{"compound": "cadmium tetraphosphide (CdP4)", "space_group": "P21/c", "method": "r2SCAN meta-GGA", "volume [Å³ per atom]": 20.7, "experiment": "volume = 20.67 Å³/atom (diffraction)"}
{"compound": "Ba3SrTa2O9", "space_group": "P63/m", "method": "r2SCAN meta-GGA", "highest mode slope [cm-1/GPa]": 7.4, "highest mode Gruneisen parameter": 0.81, "least Gruneisen parameter of modes from 50 cm-1": -0.8, "bulk modulus [GPa]": 89}
{"compound": "strontium tellurite (SrTeO3)", "space_group": "P21/c", "method": "r2SCAN meta-GGA", "strongest infrared line [cm-1]": 688, "strongest infrared line's intensity [km/mol]": 524, "total infrared intensity [km/mol]": 2567, "highest polar longitudinal frequency [cm-1]": 795}
{"compound": "zinc-blende indium arsenide", "space_group": "F-43m", "system": "p-type carriers", "method": "r²SCAN with spin–orbit coupling", "remark": "The undoped crystal's own electrons and holes change the coefficient by 10 μV/K or more up to 10¹⁹ per cm³ at 300 K, up to 10¹⁹ at 600 K and up to 10²⁰ at 900 K, and the second set's often at heavier doping and lower temperature too. Those values, of which some even have their sign reversed, hang on the gap, and on giving electrons and holes the same relaxation time. r2SCAN usually makes a gap too narrow. HSE06 gives these bands a gap of 0.32 eV", "highest power factor over relaxation time (300 K) [×10¹⁰ W/(m K² s)]": 8.1, "highest power factor over relaxation time (600 K) [×10¹⁰ W/(m K² s)]": 29, "highest power factor over relaxation time (900 K) [×10¹⁰ W/(m K² s)]": 59}
{"compound": "LaTiNbO6", "space_group": "C2", "method": "r2SCAN meta-GGA", "remark": "without LO-TO splitting", "highest zone-center phonon [cm⁻¹]": 753}
{"compound": "vanadium dioxide (VO2)", "space_group": "Pmma", "method": "r²SCAN+U", "remark": "has imaginary modes", "most imaginary phonon frequency [cm-1]": -95, "highest phonon frequency [cm-1]": 846, "highest longitudinal phonon frequency at gamma [cm-1]": 844}
{"compound": "BiRuO4", "space_group": "Pc", "method": "r²SCAN and PBEsol+U", "remark": "signs depend on the cell's orientation", "piezoelectric strain coefficient (d31) [pC/N]": 19.3, "piezoelectric strain coefficient (d32) [pC/N]": -11.1, "piezoelectric strain coefficient (d33) [pC/N]": 2.2, "piezoelectric strain coefficient (d35) [pC/N]": -31.2}
{"compound": "Na3Nd2PaTe6", "space_group": "C2/m", "method": "r²SCAN+rVV10", "nearest neighbours (Pa–Te) [Å]": 3.13, "nearest neighbours (Nd–Te) [Å]": 3.17, "nearest neighbours (Na–Te) [Å]": 3.20}
{"compound": "ZrTiSnO6", "space_group": "P42nm", "method": "r2SCAN meta-GGA", "remark": "without LO-TO splitting", "highest zone-center phonon [cm⁻¹]": 780}
{"compound": "tritin tetroxide (Sn3O4)", "space_group": "P42/mbc", "system": "electrons in the conduction band", "method": "r²SCAN with spin–orbit coupling", "Seebeck coefficient at 300 K (doping 1e+18 per cm³) [μV/K]": -354, "Seebeck coefficient at 300 K (doping 1e+19 per cm³) [μV/K]": -169, "Seebeck coefficient at 300 K (doping 1e+20 per cm³) [μV/K]": -49}
{"compound": "CaTa2N4", "space_group": "Cmcm", "method": "r2SCAN meta-GGA", "remark": "has imaginary modes; without LO-TO splitting", "highest zone-center phonon [cm⁻¹]": 882}
{"compound": "PtGeSe3", "space_group": "C2/m", "system": "electrons", "method": "HSE06 with spin–orbit coupling", "highest power factor over relaxation time (300 K) [×10¹⁰ W/(m K² s)]": 8.7, "highest power factor over relaxation time (600 K) [×10¹⁰ W/(m K² s)]": 21, "highest power factor over relaxation time (900 K) [×10¹⁰ W/(m K² s)]": 33}
{"compound": "indium monosulfide (InS)", "space_group": "R3m", "system": "electrons in the conduction band", "method": "HSE06 with spin–orbit coupling", "Seebeck coefficient at 600 K (doping 1e+18 per cm³) [μV/K]": -369, "Seebeck coefficient at 600 K (doping 1e+19 per cm³) [μV/K]": -184, "Seebeck coefficient at 600 K (doping 1e+20 per cm³) [μV/K]": -68}
{"compound": "Lu4Zr3O12", "space_group": "P1", "method": "r2SCAN meta-GGA", "strongest infrared line [cm-1]": 369, "strongest infrared line's intensity [km/mol]": 2186, "total infrared intensity [km/mol]": 18831, "highest polar longitudinal frequency [cm-1]": 725}
{"compound": "ZnO", "space_group": "P3m1", "method": "r2SCAN meta-GGA", "remark": "signs depend on the cell's orientation", "second-harmonic coefficient (d33) [pm/V]": -23.8, "second-harmonic coefficient (d31) [pm/V]": 10.1, "second-harmonic coefficient (d22) [pm/V]": 0.02}
{"compound": "Sc4As3Te", "space_group": "Cmmm", "method": "r2SCAN meta-GGA", "rms displacement at 298 K (Sc, a) [Å]": 0.086, "rms displacement at 298 K (Sc, b) [Å]": 0.086, "rms displacement at 298 K (Sc, c) [Å]": 0.086, "rms displacement at 298 K (As, a) [Å]": 0.076, "rms displacement at 298 K (As, b) [Å]": 0.076, "rms displacement at 298 K (As, c) [Å]": 0.075}